Computed values

Task: estimate the PBE+U result for BaYMn₂O₅ (barium yttrium manganese oxide) in P4/nmm.
Answer: largest single-site spin moment (m_max) 4.380 μB
When BaYMn2O5 (P4/nmm) is measured, the ordered moment is 3.91 μB (for Mn, powder neutron diffraction).

Q: What does optB88-vdW give for Pb2SSe in P4/mmm?
A: The volume per atom is 29.1 Å^3/atom.

Q: What does DFT (r2SCAN) give for TiSi2O6 in C2 (+0.5% biaxial strain in the (100) plane)?
A: The hole effective mass (harmonic mean over directions) is 2.665 m_e.

Task: estimate the DFT (PBE) result for the Co-Cu compound CoCu in P3̄m1.
Answer: volume per atom 11.4 Å^3/atom